Calculated properties

With r²SCAN+rVV10, we obtain for InO$_{3}$H$_{3}$ [No. 9] a cell volume per atom of 8.6 Å³ per atom.

Calculations on Th$_{2}$SiO$_{6}$ [No. 15] with r2SCAN yield a cell volume per atom of 12.8 Å³ per atom.

Calculations on ZrNF [No. 14] with HSE06 yield a cell volume per atom of 12.6 Å³ per atom.

With r²SCAN+U, we obtain for FeCoLiO$_{3}$ [No. 12] a cell volume per atom of 9.2 Å³ per atom.

With r2SCAN, we obtain for GaCuF$_{6}$ [No. 148] a cell volume per atom of 11.1 Å³ per atom.

Calculations on Co$_{7}$Fe$_{5}$Ti$_{4}$ [No. 215] with r2SCAN yield a cell volume per atom of 12.3 Å³ per atom.

Calculations on PbFCl-type LaSF with PBE yield a cell volume per atom of 19.3 Å³ per atom. In experiments on it, the volume is 18.96 Å³/atom (diffraction).

With PBE, we obtain for CuPtDyGe$_{2}$ [No. 129] a cell volume per atom of 18.1 Å³ per atom.

Calculations on Ba$_{2}$P$_{7}$Te [No. 12] with r²SCAN+rVV10 yield a cell volume per atom of 27.1 Å³ per atom.

With r2SCAN, we obtain for Fe [No. 229] (no spin) a cell volume per atom of 10.2 Å³ per atom. In experiments on Fe (Im-3m), the volume is 11.84 Å³/atom (diffraction).

With PBE, we obtain for Nb3IrB4 [Pmmm] a cell volume per atom of 11.0 Å³ per atom.

Calculations on ThAl4C4 [I4/m] with r2SCAN yield a cell volume per atom of 12.5 Å³ per atom.

With r2SCAN, we obtain for MgCr5SeS7 [R3m] a cell volume per atom of 18.9 Å³ per atom.

Calculations on Mg5Au6Sn9 [R3m] with r2SCAN yield a cell volume per atom of 24.1 Å³ per atom.

With r²SCAN+U, we obtain for Ti$_{2}$CoO$_{5}$ [No. 63] a cell volume per atom of 11.5 Å³ per atom.

Calculations on BeB$_{2}$ [No. 63] with PBE yield a cell volume per atom of 7.7 Å³ per atom.

Calculations on Hf$_{3}$EuLaN$_{5}$ [No. 160] with r2SCAN yield a cell volume per atom of 13.5 Å³ per atom.

With r2SCAN, we obtain for OsNbTa [No. 38] a cell volume per atom of 16.8 Å³ per atom.

Calculations on KBa2InS4 [Ama2] with r2SCAN yield a cell volume per atom of 27.8 Å³ per atom.

With r2SCAN, we obtain for Sn$_{2}$In$_{2}$Sc [No. 65] a cell volume per atom of 24.7 Å³ per atom.

With r2SCAN, we obtain for TiScO$_{3}$ [No. 155] a cell volume per atom of 11.1 Å³ per atom.

With r²SCAN+rVV10, we obtain for Zn$_{3}$K$_{2}$Si$_{2}$Se$_{8}$ [No. 5] a cell volume per atom of 24.0 Å³ per atom.

Calculations on Co$_{3}$Ce$_{2}$Si [No. 194] with PBE yield a cell volume per atom of 15.4 Å³ per atom.

With r²SCAN+D4, we obtain for CN$_{2}$S$_{2}$Br$_{2}$ [No. 11] a cell volume per atom of 21.6 Å³ per atom.

Calculations on ZrTiZn2 [Fm-3m] with r2SCAN yield a cell volume per atom of 16.8 Å³ per atom.

With r2SCAN, we obtain for CdMg$_{3}$S$_{4}$ [No. 31] a cell volume per atom of 23.3 Å³ per atom.

Calculations on Zn$_{2}$Ca$_{7}$N$_{10}$ [No. 139] with r2SCAN yield a cell volume per atom of 14.6 Å³ per atom.

With r2SCAN, we obtain for Na$_{3}$La$_{2}$B$_{3}$O$_{9}$ [No. 38] a cell volume per atom of 12.5 Å³ per atom.

With r2SCAN, we obtain for Cu$_{9}$K$_{2}$S$_{8}$ [No. 25] (no spin) a cell volume per atom of 17.8 Å³ per atom.

Calculations on Sn$_{2}$BrF$_{3}$ [No. 164] with HSE06 yield a cell volume per atom of 24.3 Å³ per atom.

Calculations on SbSBr [Pnma] with PBE yield a cell volume per atom of 31.1 Å³ per atom. In the lab, it shows a volume of 26.01 Å³/atom (diffraction).

Calculations on PuCm$_{2}$O$_{5}$ [No. 166] with r2SCAN yield a cell volume per atom of 14.3 Å³ per atom.